Computed values

tetragonal LaCoGe3 in #107 by RPBE -> Co spin magnetic moment m_s 0.00 μB
hP12-WB2 in P63/mmc by AM05 -> bulk modulus K 342 GPa; vs experiment: bulk modulus 349 GPa (powder, ultrasonic)